Simulation summary

According to DFT-PBEsol, Y2Sc2InN5 in I4mm (+2% biaxial strain in the (001) plane) has a lattice parameter a of 3.376 Å, a cell length c of 23.07 Å, a theoretical density of 5.716 g/cc, a mean NN distance of 2.256 Å, a longest center-to-vertex distance in the N coordination polyhedron of 2.454 Å and an εzz (z normal to the (001) plane) of -1.371 %. According to DFT-r2SCAN, Sn3SiO8 in C2/m (-1% biaxial strain in the (001) plane) has a lattice parameter a of 9.027 Å, a b-axis lattice constant of 6.104 Å, a cell length c of 4.721 Å, a theoretical density of 6.539 g/cc, a mean NN distance of 1.894 Å and a minimum first-shell coordination distance d_min of Sn of 1.998 Å. At the DFT-PBEsol level, trigonal ZnHgSSe in P3m1 (-1% biaxial strain parallel to (112̄0)) shows a lattice parameter a of 4.005 Å, a cell length c of 6.717 Å, a theoretical density of 6.637 g/cc, a mean NN distance of 2.427 Å, a minimum first-shell coordination distance d_min of S of 2.393 Å and a longest center-to-vertex distance in the S coordination polyhedron of 2.495 Å. At the DFT-PBEsol level, Ti3InN in Pm-3m shows a lattice parameter a of 4.149 Å, a theoretical density of 6.334 g/cc and a mean NN distance of 2.246 Å. As measured, it has a = 4.19 Å (perovskite) and a density of 6.15 g/cm³ (cubic, X-ray density). According to DFT-PBE, Ba2PrNiSe5 in Cmc21 has a lattice parameter a of 4.309 Å, a b-axis lattice constant of 19.00 Å and a cell length c of 13.54 Å. At the DFT-PBEsol level, CuGaI4 in I-4 (+2.25% biaxial strain in the (001) plane) shows a lattice parameter a of 6.264 Å, a cell length c of 11.12 Å, a theoretical density of 4.877 g/cc, a mean NN distance of 2.574 Å, a minimum first-shell coordination distance d_min of Cu of 2.573 Å and a longest center-to-vertex distance in the Cu coordination polyhedron of 2.573 Å. Measurements on unstrained CuGaI4 (I-4) find a = 6.123, c = 11.497 Å (diffraction). According to DFT-PBEsol, Cd3Hg3Zn2Se8 in Cmm2 (+2.4% biaxial strain in the (001) plane) has a lattice parameter a of 8.669 Å, a b-axis lattice constant of 8.670 Å, a cell length c of 11.55 Å, a theoretical density of 6.508 g/cc, a mean NN distance of 2.539 Å and a minimum first-shell coordination distance d_min of Zn of 2.470 Å. According to DFT (LDA), NiAl4 in C2/m (at 10 GPa) has a lattice parameter a of 8.823 Å, a b-axis lattice constant of 2.699 Å, a cell length c of 6.441 Å, a theoretical density of 4.232 g/cc, a mean NN distance of 2.486 Å and a minimum first-shell coordination distance d_min of Ni of 2.465 Å. At the DFT-PBEsol level, orthorhombic Ti₂NbHfSi₄ in Pmmm (+2% biaxial strain parallel to (001)) shows a lattice parameter a of 3.690 Å, a b-axis lattice constant of 4.532 Å, a cell length c of 7.414 Å, a theoretical density of 6.421 g/cc, a mean NN distance of 2.590 Å and a minimum first-shell coordination distance d_min of Si of 2.556 Å. According to PBE+U, cubic Ga₁₂PdEu₄ in Im3̄m has a lattice parameter a of 8.920 Å. At the DFT-PBE level, Pb2SnTiO6 in P4/mmm shows a lattice parameter a of 4.060 Å, a cell length c of 8.061 Å, a theoretical density of 8.459 g/cc, a mean NN distance of 2.156 Å and a shortest interatomic distance involving Pb of 2.802 Å. According to DFT (LDA), rutile TiO₂ has a lattice parameter a of 4.555 Å, a cell length c of 2.923 Å, a theoretical density of 4.375 g/cc, a mean NN distance of 1.932 Å, a minimum first-shell coordination distance d_min of O of 1.932 Å and a longest center-to-vertex distance in the O coordination polyhedron of 1.957 Å. As measured, it has a = 4.58, c = 2.95 Å (rutile) and a density of 4.24 g/cm³ (rutile, specific gravity of mineral). At the PBE+D3(BJ) level, trigonal ordered Hf₀.₅Zr₀.₅S₂ in P3̄m1 (-1.6% [11̄00] uniaxial strain) shows a lattice parameter a of 3.576 Å, a cell length c of 11.50 Å, a theoretical density of 5.141 g/cc, a mean NN distance of 2.533 Å, a minimum first-shell coordination distance d_min of Zr of 2.540 Å and a longest center-to-vertex distance in the Zr coordination polyhedron of 2.552 Å. At the DFT-PBE level, HgPSe2 in R-3m (at 0.5 GPa) shows a lattice parameter a of 3.860 Å, a cell length c of 20.61 Å, a theoretical density of 7.297 g/cc, a mean NN distance of 2.737 Å, a minimum first-shell coordination distance d_min of P of 2.651 Å and a longest center-to-vertex distance in the P coordination polyhedron of 2.651 Å. According to DFT-PBEsol, tetragonal ZnPb₂N₂ in I4/mmm (5 GPa) has a lattice parameter a of 3.756 Å, a theoretical density of 10.14 g/cc, a mean NN distance of 2.021 Å and a volume strain εV of -7.311 %. According to DFT-PBEsol, IrCo in R-3m has a lattice parameter a of 2.635 Å, a cell length c of 12.42 Å, a theoretical density of 16.76 g/cc and a mean NN distance of 2.568 Å. At the DFT-PBE level, TiAl in P-6m2 shows a lattice parameter a of 2.883 Å, a cell length c of 4.645 Å, a theoretical density of 3.719 g/cc, a mean NN distance of 2.857 Å, a minimum first-shell coordination distance d_min of Ti of 2.857 Å and a longest center-to-vertex distance in the Ti coordination polyhedron of 2.883 Å. When TiAl (P4/mmm) is measured, the density is 3.91 g/cm³. At the DFT-PBEsol level, monoclinic ordered Ge₀.₂₅Si₀.₇₅O₂ in C2/m (+1.5% biaxial strain parallel to (100)) shows a lattice parameter a of 8.369 Å, a b-axis lattice constant of 5.556 Å, a cell length c of 4.319 Å, a theoretical density of 4.711 g/cc, a mean NN distance of 1.795 Å and a minimum first-shell coordination distance d_min of Si of 1.778 Å. According to DFT-PBE, Cu2GaAlO4 in P2/m (at 10 GPa) has a lattice parameter a of 4.999 Å, a b-axis lattice constant of 2.877 Å, a cell length c of 5.927 Å, a theoretical density of 5.840 g/cc, a mean NN distance of 1.870 Å and a minimum first-shell coordination distance d_min of O of 1.846 Å. At the DFT-r2SCAN level, CaMnO3 in Pm-3m (at 2.5 GPa) shows a lattice parameter a of 3.713 Å, a theoretical density of 4.641 g/cc, a mean NN distance of 2.010 Å, a minimum first-shell coordination distance d_min of Mn of 1.856 Å, a longest center-to-vertex distance in the Mn coordination polyhedron of 1.856 Å and a volume strain εV of -1.189 %. At the DFT-PBE level, monoclinic ScB₂N₃ in Cm (+0.5% biaxial strain parallel to (001)) shows a lattice parameter a of 10.87 Å, a b-axis lattice constant of 2.702 Å, a cell length c of 7.464 Å, a theoretical density of 3.386 g/cc, a mean NN distance of 1.588 Å and a minimum first-shell coordination distance d_min of Sc of 1.991 Å. According to DFT-PBEsol, orthorhombic AgNb in Cmmm has a lattice parameter a of 3.333 Å, a b-axis lattice constant of 4.262 Å, a cell length c of 4.771 Å, a theoretical density of 9.838 g/cc, a mean NN distance of 2.705 Å and a shortest interatomic distance involving Ag of 2.705 Å. At the DFT-PBEsol level, rhombohedral ordered Sn₀.₂₅Ge₀.₇₅Te in R3̄m (+1.6% biaxial strain parallel to (101̄0)) shows a lattice parameter a of 4.219 Å, a cell length c of 42.36 Å, a theoretical density of 6.377 g/cc, a mean NN distance of 2.991 Å, a minimum first-shell coordination distance d_min of Ge of 2.969 Å and a longest center-to-vertex distance in the Ge coordination polyhedron of 2.992 Å. According to DFT-PBE, cubic perovskite VSrO₃ (AFM stacking of FM (001) layers) has a lattice parameter a of 3.865 Å, a theoretical density of 5.367 g/cc and a mean NN distance of 2.091 Å. Experimentally, VSrO3 (cubic perovskite, Pm-3m) has a = 3.842 Å (powder X-ray diffraction). At the PBE+D3(BJ) level, monoclinic MoW₃S₄Se₄ in Pm shows a lattice parameter a of 5.563 Å, a b-axis lattice constant of 3.216 Å, a cell length c of 12.49 Å, a theoretical density of 8.109 g/cc, a mean NN distance of 2.446 Å and a conventional-cell β of 90.05 degrees. According to PBE+D3(BJ), InGa3Te4 in P3m1 (+1% uniaxial strain along [1-100]) has a lattice parameter a of 4.167 Å, a theoretical density of 5.543 g/cc, a mean NN distance of 2.631 Å, a minimum first-shell coordination distance d_min of Ga of 2.445 Å, a longest center-to-vertex distance in the Ga coordination polyhedron of 2.713 Å and an average lateral strain of -0.214 %. At the DFT-PBE level, PrNi9Si2 in I41/amd shows a lattice parameter a of 9.820 Å and a cell length c of 6.211 Å. At the DFT-PBEsol level, monoclinic In₆PSb₅ in Pm shows a lattice parameter a of 7.852 Å, a b-axis lattice constant of 4.536 Å, a cell length c of 11.10 Å, a theoretical density of 5.579 g/cc, a mean NN distance of 2.728 Å and a conventional-cell β of 90.06 degrees. At the rev-vdW-DF2 level, Pt2Se3Te in P3m1 shows a lattice parameter a of 3.665 Å, a cell length c of 11.37 Å, a theoretical density of 9.475 g/cc, a mean NN distance of 2.611 Å, a minimum first-shell coordination distance d_min of Te of 2.699 Å and a longest center-to-vertex distance in the Te coordination polyhedron of 2.699 Å. At the DFT-PBE level, monoclinic ordered Cs₀.₅Rb₀.₅Cl₄ in Pc (-0.75% biaxial strain parallel to (100)) (remark: doubtful) shows a lattice parameter a of 9.491 Å, a cell length c of 10.26 Å, a longest center-to-vertex distance in the Cs coordination polyhedron of 4.357 Å and an εzz (z normal to the (100) plane) of 1.132 %. According to DFT-PBE, Nb4VN5 in I4/mmm has a lattice parameter a of 3.078 Å, a cell length c of 22.13 Å, a theoretical density of 7.800 g/cc and a mean NN distance of 2.147 Å. At the r2SCAN+D3(BJ) level, Sn3S2Se4 in P-3m1 shows a lattice parameter a of 3.771 Å, a cell length c of 18.39 Å, a theoretical density of 5.398 g/cc and a mean NN distance of 2.665 Å.